Calculations on YRhH6 (#166) with GGA-PBEsol yield a reciprocal of the direction-averaged inverse hole effective mass of 0.222 m_0, a G_VRH of 50.98 GPa, an E_VRH of 127.2 GPa, a single-crystal elastic constant C11 of 172.8 GPa and a single-crystal elastic constant C12 of 47.06 GPa.
Calculations on In7Al (#187) with r²SCAN yield a mean atomic volume of 25 Å³/atom.
With mTASK, we obtain for tetragonal SrHfO3 (under biaxial strain of -0.75% in the (110) plane) a calculated direct gap Eg,dir of 5.790 eV. As measured, SrHfO3 (Pnma) has a band gap of 6.1 eV (film, spectroscopic ellipsometry).
Calculations on RhPt (#123) with r²SCAN yield a mean atomic volume of 14 Å³/atom.